Calculated properties

[DFT (PBEsol)] cubic niobium nitride: ⟨vF⟩ = 9.004 10⁵ m/s, VRH shear modulus G = 136.9 GPa, VRH-averaged elastic modulus E = 361.7 GPa, C11 = 716.2 GPa, C12 = 146.4 GPa, C44 = 79.75 GPa [experiment: shear modulus = 165 GPa (Voigt average of elastic constants measured by neutron scattering), Young's modulus = 360 GPa (cubic, 298 K), C11 = 608 GPa (295 K, neutron scattering), C12 = 134 GPa (295 K, neutron scattering), C44 = 117 GPa (295 K, neutron scattering)]
[DFT (r2SCAN)] arsenic monoselenide (space group P63/mmc, no. 194), 4.5 GPa: ⟨vF⟩ = 6.171 10⁵ m/s
[DFT-LDA] Pd3Ru (space group Pm-3m, no. 221) (remark: doubtful): ⟨vF⟩ = 3.404 10⁵ m/s
[DFT (r2SCAN)] InAgSeTe (space group R3m, no. 160), (0001) biaxial strain, ε = +2.4% (remark: doubtful): ⟨vF⟩ = 3.261 10⁵ m/s
[LAK] YPt3 (space group Pm-3m), on the lattice of YSn3 (remark: doubtful): ⟨vF⟩ = 3.146 10⁵ m/s
[DFT (PBEsol)] CsCl-type cobalt aluminide: ⟨vF⟩ = 3.032 10⁵ m/s, VRH shear modulus G = 120.0 GPa, VRH-averaged elastic modulus E = 298.9 GPa, C11 = 305.1 GPa, C12 = 141.4 GPa, C44 = 155.1 GPa [experiment: Young's modulus = 294 GPa (B2)]
[MS0] GaMo2C (space group P-6m2, no. 187): ⟨vF⟩ = 3.848 10⁵ m/s
[vdW-DF2] PdNiAuIn (space group Pmmm) (remark: doubtful): ⟨vF⟩ = 3.619 10⁵ m/s
[DFT (r2SCAN)] FePd2Ni (space group P4/mmm, no. 123) (remark: doubtful): ⟨vF⟩ = 3.509 10⁵ m/s
[WC] PdMn (space group P4/mmm, no. 123) (remark: not the ground state): ⟨vF⟩ = 6.127 10⁵ m/s, near-EF spin polarization = -35.76 %, maximum site-projected spin moment = 3.904 Bohr magnetons [experiment: PdMn (CuAuI type, P4/mmm): ordered moment = 4.4 μB (for Mn, 298 K, neutron diffraction)]
[DFT (PBEsol)] Heusler Co2FeGe (space group Fm-3m, no. 225), (001) biaxial strain, ε = -1%: ⟨vF⟩ = 2.132 10⁵ m/s, near-EF spin polarization = -66.72 %, maximum site-projected spin moment = 2.740 Bohr magnetons, total energy per atom referenced to zero strain = 0.900 meV/atom, average in-plane normal stress (+ tensile, − compressive) = -0.696 GPa
[DFT (r2SCAN)] δ-titanium hydride (space group Fm-3m, no. 225), +2% strain applied along the [110] axis (remark: doubtful): ⟨vF⟩ = 2.511 10⁵ m/s
[DFT (PBEsol)] Pt3Nb (space group I4/mmm, no. 139), (001) biaxial strain, ε = -1.2%: ⟨vF⟩ = 4.876 10⁵ m/s, total energy per atom referenced to zero strain = 5.632 meV/atom, average in-plane normal stress (+ tensile, − compressive) = -4.652 GPa
[DFT-LDA] ZnCu2W (space group P4/mmm, no. 123) (remark: doubtful): ⟨vF⟩ = 6.377 10⁵ m/s
[AM05] L12 Pd3V, (001) biaxial strain, ε = +1% (remark: doubtful): ⟨vF⟩ = 2.087 10⁵ m/s
[vdW-DF3-opt2] L10 AuCu (space group P4/mmm) (remark: doubtful): ⟨vF⟩ = 9.517 10⁵ m/s
[DFT-LDA] indium bismuthide (space group P4/mmm, no. 123), 1 GPa (remark: doubtful): ⟨vF⟩ = 8.478 10⁵ m/s
[DFT-LDA] CuPd (space group Pmmn, no. 59): ⟨vF⟩ = 3.845 10⁵ m/s
[DFT (r2SCAN)] Re3Si (space group Fm-3m, no. 225), cell parameters taken from Ti3Si (remark: doubtful): ⟨vF⟩ = 3.665 10⁵ m/s
[hybrid DFT (HSE06)] MgLi3 (space group Pm-3m) (remark: doubtful): ⟨vF⟩ = 9.799 10⁵ m/s
[DFT (r2SCAN)] Ti (space group P6/mmm), +0.5% uniaxial strain along [0001]: ⟨vF⟩ = 2.187 10⁵ m/s, total energy per atom referenced to zero strain = 0.364 meV/atom, uniaxial normal stress (compression negative) = 1.241 GPa
[r2SCAN+rVV10] PbSiC2 (space group Pmm2), at 1.5 GPa (remark: doubtful): ⟨vF⟩ = 7.359 10⁵ m/s
[DFT (PBEsol)] L12 Co3Ti (space group Pm-3m, no. 221), uniaxially strained by +1.5% along [111], zero transverse strain: ⟨vF⟩ = 2.323 10⁵ m/s, maximum site-projected spin moment = 1.039 Bohr magnetons, total energy per atom referenced to zero strain = 2.268 meV/atom
[DFT (PBEsol)] Hf2InN (space group R-3m), +1% uniaxial strain along [11-20] (remark: doubtful): ⟨vF⟩ = 4.420 10⁵ m/s